{"compound": "HfTi5CN5", "space_group": "P3m1", "system": "spin-restricted", "method": "r2SCAN meta-GGA", "formation energy [eV per atom]": -1.8}
{"compound": "Ta3Nb2O11Cl2", "space_group": "Amm2", "method": "r2SCAN+D4", "magnetic moment [μB per atom]": 0.0}
{"compound": "W2As3", "space_group": "C2/m", "method": "r2SCAN meta-GGA", "density [g/cm³]": 11.09, "energy above competing phases [meV/atom]": 63, "cohesive energy [eV/atom]": 4.94, "states at Fermi level [per eV per atom]": 0.25}
{"compound": "Pb3SnTe4", "space_group": "Pm-3m", "method": "r2SCAN+rVV10", "elongation of the equilibrium shape": 1, "flatness of the equilibrium shape": 1, "share of the equilibrium shape on its main form of face [%]": 53, "mean surface energy of the equilibrium shape [J/m²]": 0.38, "formation energy of a 5 nm particle [eV per atom]": -0.330, "sphericity of the equilibrium shape": 0.93}
{"compound": "Sr8Ca7PdO16", "space_group": "P-1", "method": "r2SCAN meta-GGA", "density [g/cm³]": 4.50, "energy above competing phases [meV/atom]": 99, "cohesive energy [eV/atom]": 5.31}
{"compound": "Ti3Mo2SiC4", "space_group": "P6_3/mmc", "method": "r2SCAN meta-GGA", "bulk modulus [GPa]": 261}
{"compound": "InSnNb2S4", "space_group": "Pmm2", "method": "r2SCAN+rVV10", "formation energy [eV per atom]": -1.0}
{"compound": "MnSiAs2O6", "space_group": "P21/c", "method": "r2SCAN+U", "largest atomic moment [μB]": 4.10, "magnetisation [T]": 0.00, "lead of parallel spins over the best other order [meV per magnetic atom]": -42}
{"compound": "Ruddlesden–Popper Sr3Ti2O7", "system": "(001) facet", "method": "r2SCAN meta-GGA", "semilocal ionisation energy [eV]": 3.96, "semilocal electron affinity [eV]": 1.61}
{"compound": "Li4Hg16Zn13Mn2Se32", "space_group": "Cmm2", "system": "(110) facet", "method": "r2SCAN+rVV10", "surface energy [J/m²]": 0.5}
{"compound": "Mn3V3O8", "space_group": "C2/m", "method": "r2SCAN meta-GGA", "volume [Å³ per atom]": 11}
{"compound": "Co18Ni14IrCu7", "space_group": "R3m", "method": "r2SCAN meta-GGA", "density [g/cm³]": 9.64, "energy above competing phases [meV/atom]": 26, "cohesive energy [eV/atom]": 4.61, "states at Fermi level [per eV per atom]": 0.70}
{"compound": "Ce4Sn3", "space_group": "I-43d", "method": "r2SCAN+rVV10", "remark": "the magnetic order is undecided", "largest atomic moment [μB]": 1.07, "magnetisation [T]": 0.00, "size of the spin polarisation at Fermi level [%]": 0.00, "lead of parallel spins over the best other order [meV per magnetic atom]": -7}
{"compound": "BaYHO2", "space_group": "P3_221", "method": "r2SCAN meta-GGA", "density [g/cm³]": 5.20, "energy above competing phases [meV/atom]": 37, "cohesive energy [eV/atom]": 5.50}
{"compound": "Nb4Al4Si2C9", "space_group": "P-3m1", "method": "r2SCAN meta-GGA", "bulk modulus [GPa]": 232}
{"compound": "Sr16Bi8Sc7RhO48", "space_group": "P-1", "system": "(001) facet", "method": "r2SCAN meta-GGA", "remark": "may be polar", "surface energy [J/m²]": 1.2}
{"compound": "Ga2SiTe", "space_group": "I-42d", "method": "the study of doping limits (r2SCAN+rVV10, against HSE06's band edges)", "n-type doping limit below the conduction-band bottom [eV]": 0.48, "p-type doping limit above the valence-band top [eV]": 0.05, "higher doping limit [eV]": 0.48}
{"compound": "Ba4In3TcO12", "space_group": "Im-3m", "method": "r2SCAN meta-GGA", "formation energy [eV per atom]": -2.3}
{"compound": "Ca15ScSbO3(SeO3)15", "space_group": "P1", "method": "r2SCANh", "magnetic moment [μB per atom]": 0.0}
{"compound": "BaCa3Mg8N8", "space_group": "P-3m1", "method": "an estimate of Ce³⁺'s light (PBEsol ΔSCF and a learned potential's force constants, scaled to measurement)", "estimated energy of Ce³⁺'s 5d-4f emission [eV]": 1.60}
{"compound": "Sc8B8N3Br", "space_group": "P3m1", "method": "r2SCAN meta-GGA", "shear modulus [GPa]": 152, "Young's modulus [GPa]": 352}
{"compound": "Cu2B2O3I2", "space_group": "C2", "method": "r2SCAN meta-GGA", "bulk modulus [GPa]": 23}
{"compound": "LaBi22MoAs8Se24", "space_group": "P1", "method": "r2SCAN+rVV10", "volume [Å³ per atom]": 30}
{"compound": "Li4Mg9Ta2O16", "space_group": "R-3m", "method": "r2SCAN meta-GGA", "volume [Å³ per atom]": 10}